formula & symmetry & system & functional & remark & result & experimental value \\
\hline
NiCu$_{2}$Pt & P4/mmm, #123 & - & PET-OMat-S (machine-learned potential) & - & average volume per atom 12.6 Å³ per atom & - \\
sodium metatantalate (NaTaO$_{3}$) & Cmmm, #65 & - & LDA & - & theoretical band gap 2.20 eV & NaTaO3 (orthorhombic, Pnma): band gap 4.1 eV (direct) \\
Ag$_{3}$NbS$_{4}$ & P$\bar{4}$3m, #215 & - & vdW-DF & - & m$_{h}$* (harmonic average over directions) 0.873 m_e; shear modulus (VRH average) 8.95 GPa; E$_{VRH}$ 23.97 GPa; C11 51.08 GPa; C12 11.90 GPa & - \\
CuAl$_{3}$As$_{2}$Se$_{2}$ & P$\bar{4}$m2, #115 & - & PBEsol & - & Θ$_{D}$ (elastic) 332.6 K & - \\
SrCaAuSb & F-43m & - & HSE06 & - & frequency of the lowest Γ-point optical mode (negative values denote imaginary frequencies) 46.62 cm^-1 & - \\
zinc-blende beryllium selenide & F$\bar{4}$3m, #216 & at 20 GPa & PBEsol+D3(BJ) & - & static k value 7.2 & - \\
Ti3NiRh2 & P4/mmm & - & vdW-DF-cx & doubtful: it includes the strain energy of another functional's geometry & enthalpy of formation -0.64 eV/atom & - \\
tungstenite (tungsten(IV) sulfide) & P6$_{3}$/mmc, #194 & - & rev-vdW-DF2 & without LO-TO splitting & highest-frequency Γ mode without LO–TO splitting 431 cm^-1 & highest zone-centre phonon 438 cm⁻¹ (at 300 K, by infrared reflectance, on a pressed pellet) \\
Cu$_{2}$TiCl$_{6}$ & R3, #146 & - & LDA & doubtful: it includes the strain energy of another functional's geometry & enthalpy of formation -1.24 eV/atom & - \\
In5P2AsN2 & R3m & - & r²SCAN & - & D$_{calc}$ 5.605 g/cc; mean NN distance 2.344 Å; a-axis lattice constant 3.938 Å; cell length c 48.91 Å; ⟨d⟩ from the N site to its 4 NNs 2.294 Å & - \\
Ti$_{2}$VCN$_{2}$ & Cm, #8 & - & BLYP & doubtful: it includes the strain energy of another functional's geometry & enthalpy of formation -1.04 eV/atom & - \\
MoVTe$_{4}$ & P$\bar{6}$m2, #187 & -4.5% uniaxial strain along [1-100] & r2SCAN+rVV10 & - & a-axis lattice constant 3.468 Å; cell length c 14.17 Å; D$_{calc}$ 7.180 g/cc; mean NN distance 2.677 Å; shortest Te nearest-neighbour distance 2.662 Å; longest Te–neighbour distance in the first coordination sphere 2.730 Å & - \\
LaCoNiP2 & I-4m2 & +2% biaxial strain in the (001) plane & HSE06 & - & electronic density of states near the Fermi level (within about 0.2 eV) 0.335 states/eV per atom; spin polarisation near the Fermi level -5.54 %; largest local spin magnetic moment μ$_{spin}$ 1.800 μ_B; strain-induced change in total energy 6.886 meV/atom; mean in-plane normal stress in the tension-positive convention 3.312 GPa & - \\
WGe$_{5}$C$_{6}$ & C222, #21 & on the lattice of WSi5C6 & PBEsol & - & frequency of the lowest Γ-point optical mode (negative values denote imaginary frequencies) 121.8 cm^-1 & - \\
full-Heusler Fe$_{2}$GaV & - & -1.5% biaxial strain in the (001) plane & r2SCAN+SOC & - & electronic density of states near the Fermi level (within about 0.2 eV) 0.039 states/eV per atom; strain-induced change in total energy 7.569 meV/atom; mean in-plane normal stress in the tension-positive convention -7.215 GPa & - \\
BaSrO2 & Pbcm & 2 + 2 superlattice & HSE06 & - & theoretical band gap 4.01 eV & - \\
In$_{5}$N$_{4}$P & R3m, #160 & at 5 GPa & r²SCAN & - & average volume per atom 16.7 Å³ per atom & - \\
MgLuAlO$_{4}$ & Imma, #74 & +1% uniaxial strain along [010] & r²SCAN & - & longest Al–neighbour distance in the first coordination sphere 2.012 Å; average strain perpendicular to the loading direction -0.259 % & - \\
Y$_{2}$MnZnC & P4/mmm, #123 & - & LDA & - & total magnetic moment per atom 0.00 μB/atom & - \\
Ti3C2N & Immm & - & PBEsol & doubtful: it relaxed to a cell whose proportions differ from the given one's by over 8% & electronic density of states near the Fermi level (within about 0.4 eV) 0.263 states/eV per atom & - \\
ordered Ta$_{0.5}$Nb$_{0.5}$Mo$_{4}$ & P$\bar{1}$, #2 & - & PBEsol & - & average volume per atom 15.7 Å³ per atom & - \\
Au$_{3}$Zn & I4/mmm, #139 & - & vdW-DF3-opt2 & - & theoretical band gap 0.00 eV & - \\
ordered Mg$_{0.8}$Zn$_{0.2}$O & R$\bar{3}$m, #166 & - & PBEsol & - & electron effective mass m* 0.36 m_e & - \\
MgCd2ZnS4 & R3m & - & HSE06 & - & theoretical band gap 2.54 eV & - \\